Calculations on EuGe2-type SrGe$_{2}$ with DFT-HSE06 yield a volume of 25 Å³ per atom. When it is measured, the volume is 25.11 Å³/atom (diffraction).